NaCl-type cesium fluoride (ε_biax = +1% in the (001) plane) was studied in PBEsol+D3, where its volume equals 26.2 Å³/atom. Experiment gives unstrained CsF (Fm-3m) a volume of 27.11 Å³/atom (diffraction). Within HSE06@PBE, trigonal Ga₂AlAs₃ (P3m1, #156) is found to have a calculated Eg (direct) of 1.729 eV. rhombohedral SnSiO₃ (R32, #155) was studied in DFT-r2SCAN, where its calculated band gap equals 0.00 eV. open-framework silicon (Si24) (ε_biax = +1.5% in the (100) plane) was studied in GFN1-xTB (tight binding), where its volume equals 24.2 Å³/atom. Measurements on unstrained Si (Fd-3m) find a volume of 20.02 Å³/atom (diffraction). tetragonal Ge₂HfTiO₆ (P4/mmm, #123) was studied in DFT-PBEsol, where its volume equals 12.4 Å³/atom. Within PBE+D3(BJ), WS2 (P63/mmc) is found to have a conduction-band effective mass of 0.50 m_e. Within DFT-PBE, orthorhombic FeCoHfSi₂ (Pbcm, #57) is found to have a ΔHf of -0.69 eV atom⁻¹. monoclinic HfPtSe₄ (C2/m, #12) (ε_biax = -2% in the (100) plane) was studied in HSEsol, where its calculated band gap equals 0.37 eV.